## LuMg3N3 in P63/mmc
r2SCAN results
density: 5.41 g/cm³
energy above competing phases: 61 meV/atom
cohesive energy: 4.59 eV/atom

## Cr3Ir4O14 in P4_2/mnm, No. 136
r2SCAN+U results
remark: the magnetic order is undecided
largest atomic moment: 2.27 μB
magnetisation: 0.10 T
size of the spin polarisation at Fermi level: 26 %
lead of parallel spins over the best other order: -46 meV per magnetic atom

## CsBaBr2Cl in Pnma
PBE results
density: 3.71 g/cm³
energy above competing phases: 16 meV/atom
cohesive energy: 3.54 eV/atom

## In2Mo3O12 in R3, No. 146
r2SCAN results
net magnetic moment: 0.00 μB/atom

## BaCdTe2 in I4/mcm, No. 140
r2SCAN+rVV10 results
net magnetic moment: 0.00 μB/atom

## LiC2N3 in Cmc2_1, No. 36
r2SCAN results
formation energy: 0.14 eV/atom

## NOCl in Pnma, No. 62, start: r²SCAN
G0W0 from r2SCAN results
least direct gap by G0W0 from r2SCAN: 3.94 eV
excess of the least direct gap over the band gap by G0W0 from r2SCAN: 0.09 eV

## CsCuS in Cmcm, No. 63
PBE results
density: 3.25 g/cm³
energy above competing phases: 9 meV/atom
cohesive energy: 3.20 eV/atom

## Cs2RbGdCl6 in Fm-3m, No. 225
r2SCAN results
largest atomic moment: 6.94 μB
magnetisation: 0.22 T
lead of parallel spins over the best other order: 0.0 meV per magnetic atom

## KLiNiSe2 in I-4m2
r2SCAN+rVV10 results
density: 4.04 g/cm³
energy above competing phases: 64 meV/atom
cohesive energy: 3.51 eV/atom
states at Fermi level: 0.30 per eV per atom

## FeS in Pnma, double counting: following, kelvin: 600
PBEsol+DMFT at 600 K, paramagnetic results
gap of the paramagnet by DMFT: 0.0 eV
paramagnet's largest lasting local moment along one axis by DMFT: 3.6 μB
largest instantaneous local moment along one axis by DMFT: 3.66 μB
measured: FeS (phase not stated): band gap 0.1 eV

## NaRuSb in P4/nmm, No. 129, spin polarisation off
r2SCAN results
computed band gap: 0.00 eV

## NaBaTeF in P4/nmm, No. 129
r2SCAN+rVV10 results
net magnetic moment: 0.00 μB/atom

## NiCr2SiO6 in P-1, No. 2
r2SCAN+U results
density: 4.78 g/cm³
energy above competing phases: 124 meV/atom

## NaFeO2 in I-4, No. 82
r2SCAN+U results
largest atomic moment: 3.72 μB
magnetisation: 0.12 T
lead of parallel spins over the best other order: -246 meV per magnetic atom
measured: NaFeO2 (R-3m): saturation moment per atom 1.25 μB (in a saturating field, pulsed-field magnetization to 25 T); NaFeO2 (β, Pna21): ordered moment 4.2 μB (for Fe, 290 K)

## Fe4Pd in R-3m, No. 166
r2SCAN results
formation energy: -0.01 eV/atom

## K2CuTaS4 in C2
r2SCAN+rVV10 results
net magnetic moment: 0.00 μB/atom

## V3Ni6C2 in I4/mmm, No. 139
r2SCAN results
remark: the magnetic order is undecided
net magnetic moment: 0.00 μB/atom

## Cs2NiO3 in C2/c, No. 15
r2SCAN results
net magnetic moment: 0.00 μB/atom

## K2NaLaSb2 in P-4m2, No. 115
HSE06 results
computed band gap: 1.65 eV

## Cr3BC in Cmcm
r2SCAN results
shear modulus: 168 GPa
Young's modulus: 397 GPa

## NaCu5Se3 in P4/nmm
HSE06 results
density: 6.12 g/cm³
energy above competing phases: 32 meV/atom

## Cu(IO3)2 in P2_1/m, No. 11
r2SCAN+rVV10 results
density: 5.43 g/cm³
energy above competing phases: -56 meV/atom
cohesive energy: 3.14 eV/atom
measured: Cu(IO3)2 (α, monoclinic, P21): density 5.275 g/cm³

## KLi2EuTe4 in I4mm
r2SCAN+rVV10 results
bulk modulus: 30 GPa

## Be6As3P in P4_2/nmc, No. 137
diffusion Monte Carlo on cohesion (with LDA's fixed nodes, against r2SCAN+rVV10) results
correction by diffusion Monte Carlo to the cohesive energy: -0.43 eV per atom

## Mg3MnO4 in Pm-3m, No. 221
r2SCAN results
largest atomic moment: 4.08 μB
magnetisation: 0.00 T
lead of parallel spins over the best other order: -119 meV per magnetic atom

## Na5InO4 in P-42m, No. 111
r2SCAN results
formation energy: -1.43 eV/atom

## BaZnSn2Se6 in P1, No. 1
HSEsol results
volume: 28.5 Å³/atom

## V2CoB5 in Cmcm, No. 63
r2SCAN results
net magnetic moment: 0.00 μB/atom

## Cs2PtSn in Cmcm, No. 63
r2SCAN results
density: 5.42 g/cm³
cohesive energy: 2.83 eV/atom
states at Fermi level: 0.677 per eV per atom

## Li2PaF7 in R3m, No. 160
r2SCAN results
volume: 20.1 Å³/atom

## YCo4Al in P6222
r2SCAN results
density: 6.70 g/cm³
energy above competing phases: 58 meV/atom
cohesive energy: 4.64 eV/atom
states at Fermi level: 0.83 per eV per atom